[PET-MAD-S 1.6 (machine-learned potential)] hexagonal IrPd₅ intermetallic (No. 187): lowest zone-centre optic mode frequency (negative when imaginary) = 36.30 1/cm
[GGA-PBEsol] rhombohedral Ti₂TaMo₂ intermetallic (No. 166), point defect Ta_Ti×, 35-atom host supercell, chemical potentials taken from the elemental phases: formation energy = 0.0 eV
[HSE06 hybrid DFT] hexagonal KCdCO₃F (No. 188), point defect Ba_K, site fraction 1/6: theoretical widest DOS gap near the Fermi level EF = 4.484 eV, theoretical HOMO-LUMO energy gap ΔEHL = 0.000 eV; vs measured: undoped KCdCO3F (P-6m2): optical gap = 5.46 eV (powder, UV-vis diffuse reflectance)
[r2SCAN meta-GGA] Au4Al3 (I4/mmm), (110) surface, 4.9 Å film: density of electronic states g(E) within roughly 0.2 eV on either side of the Fermi level = 0.329 states/eV per atom
[GGA-PBEsol] Mn8N (Fm-3m) (remark: doubtful): K0 = 234 GPa
[HSE03] monoclinic Mn₂Au₄Pd₃ intermetallic (No. 12) (remark: not the ground state): density of electronic states g(E) within roughly 0.4 eV on either side of the Fermi level = 0.301 states/eV per atom, degree of spin polarisation around EF = -11.98 %, maximum local spin moment = 4.538 Bohr magnetons
[MACE-MPA-0 (machine-learned potential)] monoclinic Ag₁₀AlCd intermetallic (No. 12): formation energy per atom = 0.0 eV per atom
[r2SCAN meta-GGA] monoclinic yttrium scandium oxide Y₇ScO₁₂ (No. 6): effective mass of electrons = 0.79 m_e
[r2SCAN meta-GGA] monoclinic Pt₇Sn₃ intermetallic (No. 12), (100) facet, slab thickness = 7.6 Å: average nearest-neighbor distance = 2.738 Å, slab thickness between the outermost nuclei = 5.945 Å, minimum atomic pair distance r_min = 2.709 Å
[r2SCAN meta-GGA] tetragonal MgSc₃Pd₂ intermetallic (No. 123), (110) facet, slab thickness = 9.5 Å: average nearest-neighbor distance = 2.774 Å, slab thickness between the outermost nuclei = 7.304 Å, minimum atomic pair distance r_min = 2.614 Å
[SOGGA] monoclinic Sc₆Bi₃SbTe₂ (No. 5) (remark: doubtful: it includes the strain energy of another functional's geometry): mixing enthalpy with respect to C2/c Sc₃Sb₂Te and C2/c Sc₃Bi₂Te = -0.090 meV per atom
[PBEsol+DMFT] Heusler TiCu₂Al, point defect Zn_Al, site fraction 1/8: max. long-lived d moment (PM state) = 0.136 Bohr magnetons, largest unscreened (instantaneous) d-shell local moment = 1.669 Bohr magnetons
[r2SCAN meta-GGA] tetragonal HfTa₄Ir₅ intermetallic (No. 123), (110) facet, slab thickness = 6.1 Å: electron work function = 4.5 eV
[HSE06 hybrid DFT] monoclinic Cd₄S₃Te (No. 8): median optical transition energy = 6.267 eV
[HSE06 hybrid DFT] (112̄0)-oriented rhombohedral cadmium zinc selenide Cd₂Zn₃Se₅ surface (No. 160), slab thickness = 8.2 Å: specific surface energy = 0.3 J/m²
[TM] NiAu2Zn, (110) film, about 8 Å thick, with Pd for the outermost Au: electron work function = 4.8 eV
[HISS] Mo, point defect Li_Mo, site fraction 1/32 (remark: doubtful): density of electronic states g(E) within roughly 0.4 eV on either side of the Fermi level = 0.405 states/eV per atom
[r2SCAN meta-GGA] tetragonal lanthanum yttrium selenide La₆YSe₈ (No. 139), point defect V_Se× (6-fold site), simulation box of 30 atoms: average outward relaxation of the first-neighbor shell around the defect = 0.029 Å, maximum atomic displacement in the host lattice = 0.033 Å
[rev-vdW-DF2] (110)-oriented monoclinic vanadium tantalum niobium carbide V₂TaNb₂C₅ surface (No. 12), slab thickness = 11.6 Å: density of electronic states g(E) within roughly 0.2 eV on either side of the Fermi level = 0.437 states/eV per atom
[r2SCAN meta-GGA] tetragonal Ta₈W intermetallic (No. 139), point defect W_Ta× (14-fold site), supercell size: 27 atoms, chemical potential limit: W-rich: formation energy = -0.1 eV
[TM] Na2HgBr4 (Cmmm), neutral Hg vacancy, 28-atom cell: net spin magnetisation per cell = 2 Bohr magnetons, maximum local spin moment = 0.165 Bohr magnetons
[OFR2] BaPt2Sb2 (C2/m): density of electronic states g(E) within roughly 0.4 eV on either side of the Fermi level = 0.510 states/eV per atom
[HSE12] Mo7Ag (P4/mmm): density of electronic states g(E) within roughly 0.4 eV on either side of the Fermi level = 0.584 states/eV per atom
[DFT-LDA] hexagonal titanium nickel gallium nitride Ti₄NiGaN₂ (No. 187), point defect Ge_Ga, site fraction 1/4: density of electronic states g(E) within roughly 0.4 eV on either side of the Fermi level = 0.613 states/eV per atom